{"compound": "GeICl", "space_group": "Pnma", "method": "r²SCAN+rVV10", "remark": "without LO-TO splitting", "highest optical phonon frequency at Γ [1/cm]": 298}
{"compound": "NaBeF3", "space_group": "R-3c", "method": "r²SCAN+rVV10", "remark": "without LO-TO splitting", "highest optical phonon frequency at Γ [1/cm]": 1059}
{"compound": "Cs3LaI4Br2", "space_group": "P21/c", "method": "r²SCAN+rVV10", "remark": "without LO-TO splitting", "highest optical phonon frequency at Γ [1/cm]": 149}
{"compound": "La(CN2)Cl", "space_group": "P21/m", "method": "r2SCAN", "remark": "without LO-TO splitting", "highest optical phonon frequency at Γ [1/cm]": 2058}
{"compound": "AlSbTe", "space_group": "Pnma", "method": "r2SCAN", "remark": "without LO-TO splitting", "highest optical phonon frequency at Γ [1/cm]": 344}
{"compound": "ferroselite (FeSe2)", "method": "r2SCAN", "remark": "without LO-TO splitting", "highest optical phonon frequency at Γ [1/cm]": 317}
{"compound": "KLiCa2(PO4)2", "space_group": "P-3", "method": "r2SCAN", "remark": "without LO-TO splitting", "highest optical phonon frequency at Γ [1/cm]": 1143}
{"compound": "Cs2O", "space_group": "P-3m1", "method": "r²SCAN+rVV10", "remark": "without LO-TO splitting", "highest optical phonon frequency at Γ [1/cm]": 296}
{"compound": "Ba3In2O5F2", "space_group": "I4/mmm", "method": "HSE06", "remark": "without LO-TO splitting", "highest optical phonon frequency at Γ [1/cm]": 689}
{"compound": "K2TlAlTe4", "space_group": "I-42m", "method": "PBEsol", "remark": "without LO-TO splitting", "highest optical phonon frequency at Γ [1/cm]": 286}
{"compound": "TlPb2SbTe4", "space_group": "Cmmm", "method": "r²SCAN+rVV10", "remark": "without LO-TO splitting", "highest optical phonon frequency at Γ [1/cm]": 119}
{"compound": "LiTaWO6", "space_group": "P42nm", "method": "r2SCAN", "remark": "without LO-TO splitting", "highest optical phonon frequency at Γ [1/cm]": 944}
{"compound": "Na2TiO3", "space_group": "C2/m", "method": "r2SCAN", "remark": "without LO-TO splitting", "highest optical phonon frequency at Γ [1/cm]": 795}
{"compound": "α-GeTe", "space_group": "R3m", "method": "r²SCAN+rVV10", "remark": "without LO-TO splitting", "highest optical phonon frequency at Γ [1/cm]": 151, "experiment": "highest zone-centre phonon = 122 cm⁻¹ (rhombohedral, A1 mode, Raman)"}
{"compound": "LiSrP", "space_group": "P-6m2", "method": "HSE06", "remark": "without LO-TO splitting", "highest optical phonon frequency at Γ [1/cm]": 429}
{"compound": "AlF3", "space_group": "I4132", "method": "r²SCAN+rVV10", "remark": "without LO-TO splitting", "highest optical phonon frequency at Γ [1/cm]": 679}
{"compound": "PbSnTe2", "space_group": "R-3m", "method": "r²SCAN+rVV10", "remark": "without LO-TO splitting", "highest optical phonon frequency at Γ [1/cm]": 111, "experiment": "Pb0.5Sn0.5Te (alloy, cubic rocksalt, Fm-3m): highest zone-centre phonon = 41.13 cm⁻¹ (300 K, inelastic neutron scattering)"}
{"compound": "CsLuS2", "space_group": "R-3m", "method": "r2SCAN", "remark": "without LO-TO splitting", "highest optical phonon frequency at Γ [1/cm]": 284}
{"compound": "LaCuTeSe", "space_group": "P3m1", "method": "r2SCAN", "remark": "without LO-TO splitting", "highest optical phonon frequency at Γ [1/cm]": 180}
{"compound": "CsRa2LuS4", "space_group": "Cmmm", "method": "r²SCAN+rVV10", "remark": "without LO-TO splitting", "highest optical phonon frequency at Γ [1/cm]": 261}
{"compound": "LiSrBiSe3", "space_group": "Imm2", "method": "r²SCAN+rVV10", "remark": "without LO-TO splitting", "highest optical phonon frequency at Γ [1/cm]": 211}
{"compound": "Tl2Hg3Se4", "space_group": "C2/c", "method": "r²SCAN+rVV10", "remark": "without LO-TO splitting", "highest optical phonon frequency at Γ [1/cm]": 238}
{"compound": "LiI", "space_group": "P63mc", "method": "r2SCAN", "remark": "without LO-TO splitting", "highest optical phonon frequency at Γ [1/cm]": 301, "experiment": "LiI (Fm-3m): highest zone-centre phonon = 144 cm⁻¹ (film, far-infrared transmission)"}
{"compound": "BeP2O6", "space_group": "C2/m", "method": "r²SCAN+rVV10", "remark": "without LO-TO splitting", "highest optical phonon frequency at Γ [1/cm]": 1356}
{"compound": "cubic perovskite CsCaBr3", "space_group": "Pm-3m", "method": "r²SCAN+rVV10", "remark": "without LO-TO splitting", "highest optical phonon frequency at Γ [1/cm]": 219}
{"compound": "RaCaPb2F8", "space_group": "I-4m2", "method": "r2SCAN", "remark": "without LO-TO splitting", "highest optical phonon frequency at Γ [1/cm]": 342}
{"compound": "LiMgF3", "space_group": "R-3", "method": "PBEsol", "remark": "without LO-TO splitting", "highest optical phonon frequency at Γ [1/cm]": 468}
{"compound": "Cu2BeI4", "space_group": "I-42m", "method": "r²SCAN+rVV10", "remark": "without LO-TO splitting", "highest optical phonon frequency at Γ [1/cm]": 422}
{"compound": "β-SeO2", "method": "r²SCAN+rVV10", "remark": "without LO-TO splitting", "highest optical phonon frequency at Γ [1/cm]": 927}
{"compound": "NaOH", "space_group": "Cmcm", "method": "r2SCAN", "remark": "without LO-TO splitting", "highest optical phonon frequency at Γ [1/cm]": 3690}
{"compound": "YBi2S4Br", "space_group": "C2/m", "method": "r²SCAN+rVV10", "remark": "without LO-TO splitting", "highest optical phonon frequency at Γ [1/cm]": 304}
{"compound": "cubic ScF3", "method": "r2SCAN", "remark": "without LO-TO splitting", "highest optical phonon frequency at Γ [1/cm]": 467, "experiment": "highest zone-centre phonon = 520 cm⁻¹ (powder, infrared absorption band)"}